Crystal & Space group & System & Method & Remark & Result & observed \\
\hline
(110)-oriented WCrN$_{2}$ surface & I4mm, no. 107 & 3.9 Å film & LDA & doubtful: it includes the strain energy of another functional's geometry & surface energy 1.9 J/m2 & - \\
(100)-oriented beta-gallium(III) oxide surface & C2/m, no. 12 & 6.1 Å film & PBE0@PBE & - & ionization energy 8.8 eV & - \\
CSi$_{9}$ & I$\bar{4}$m2, no. 119 & P$_\text{Si}$ (site 1 of 5), 1 in 45 & PET-OMAD-S (machine-learned potential) & - & substitution energy 0.1 eV & - \\
Y$_{2}$ScInAlN$_{5}$ & Imm2, no. 44 & - & GGA-PBEsol & doubtful: the cell and its end members may not have kept one structure & energy of mixing from Sc3InAlN5 and Y3InAlN5 in the Imm2 structure 8.686 meV/atom & - \\
V$_{2}$S$_{2}$SeTe & P3m1, no. 156 & In$_\text{V}$ (next to 3 Se and 3 Te), 25% In & PBE+D3(BJ) & - & lattice constant a 3.279 Å; lattice constant c 25.65 Å; mean distance from the doped site to its 6 nearest neighbours 2.986 Å; change in volume per atom 5.392 % & - \\
greenockite (cadmium sulphide) & - & (11$\bar{2}$0)-oriented surface, 4.2 Å film & GGA-PBE & - & mean distance to the nearest neighbour 2.481 Å; distance between the film's outermost nuclei 2.414 Å; shortest distance between two atoms 2.481 Å & - \\
(001)-oriented Pd$_{4}$Se surface & P$\bar{4}$2$_{1}$c, no. 114 & 11.3 Å film & GGA-PBEsol & - & work function 4.8 eV & - \\
(001)-oriented TiVSi$_{4}$ surface & P2/c, no. 13 & 8.1 Å film & GGA-PBE & - & work function 4.1 eV & - \\
TiTaSi$_{2}$ & Immm, no. 71 & Ta$_\text{Ti}^{0}$, under +1% of biaxial strain in the (010) plane (on the ordered crystal's own axes), 32-atom cell, from the pure elements & GGA-PBEsol & doubtful: it includes the strain energy of another functional's geometry & defect formation energy 0.7 eV & - \\
LaBr$_{2}$Cl & Pm, no. 6 & - & r2SCAN+D3(BJ) & - & volume 29 Å³/atom & - \\
magnesium germanium nitride (MgGeN$_{2}$) & P3m1, no. 156 & under -0.5% of biaxial strain in the (0001) plane (on the ordered crystal's own axes) & LAK & doubtful & computed widest gap near the Fermi level 0.825 eV & MgGeN2 (Pna21): band gap = 4.28 eV (film, optical transmittance) \\
Bi$_{2}$Te$_{2}$Se & - & ultrathin sheet, under -1% of biaxial strain in its plane & GGA-PBEsol & - & lattice constant a 4.220 Å; height between the outermost atoms 7.290 Å & - \\
(11$\bar{2}$0)-oriented YScInN$_{3}$ surface & P3m1, no. 156 & 8.4 Å film & GGA-PBE & - & mean distance to the nearest neighbour 2.193 Å; distance between the film's outermost nuclei 6.865 Å; shortest distance between two atoms 2.051 Å & - \\
SrCaZrTiO6 & I-4 & - & MACE-MPA-0 (machine-learned potential) & - & energy of formation -3.3 eV/atom & - \\
(100)-oriented MnP-type nickel monosilicide surface & - & 10.2 Å film & vdW-DF-cx & doubtful: it includes the strain energy of another functional's geometry & surface energy 2.5 J/m2 & - \\
In$_{3}$GaSe$_{3}$S & Pm, no. 6 & - & SevenNet-l3i5+D3(BJ) (machine-learned potential) & - & energy of formation -0.5 eV/atom & - \\
AuCd & - & slab cut parallel to the (11$\bar{2}$0) plane, about 8 Å thick & GGA-PBEsol & doubtful & density of states within about 0.2 eV of the Fermi level 0.453 states/eV per atom & - \\
Zr$_{2}$SnMoTe$_{8}$ & P2/m, no. 10 & - & r²SCAN & not the ground state & density of states within about 0.4 eV of the Fermi level 0.409 states/eV per atom; spin polarisation near the Fermi level 17.45 %; largest spin moment on one atom 1.369 μB & - \\
Ge$_{5}$Si$_{7}$ & Cm, no. 8 & - & GFN1-xTB (tight binding) & - & bulk modulus 79 GPa & - \\
NaMg$_{4}$Sc & F$\bar{4}$3m, no. 216 & Mg$_\text{Sc}^{0}$, 24-atom cell, from the pure elements & GGA-PBE & doubtful: it includes the strain energy of another functional's geometry & defect formation energy -0.3 eV & - \\
(11$\bar{2}$0)-oriented Au$_{6}$Cu surface & R$\bar{3}$m, no. 166 & 4.4 Å film & PET-MAD-S 1.6 (machine-learned potential) & - & surface energy 1.2 J/m2 & - \\
silicon disulfide (SiS$_{2}$) & - & ultrathin sheet & HSEsol & - & computed widest gap near the Fermi level 4.587 eV; computed gap between filled and empty levels 4.587 eV & - \\
AgAu$_{7}$ & Fm$\bar{3}$m, no. 225 & V$_\text{Au}^{0}$ (next to 12 Au), 32-atom cell & r²SCAN & - & mean outward shift of the defect site's first shell of neighbours -0.063 Å; largest shift of a host atom 0.063 Å & - \\
Ni2In3 & P-3m1 & (0001) surface, 10.6 Å film & WC & - & computed band gap 0.0 eV & - \\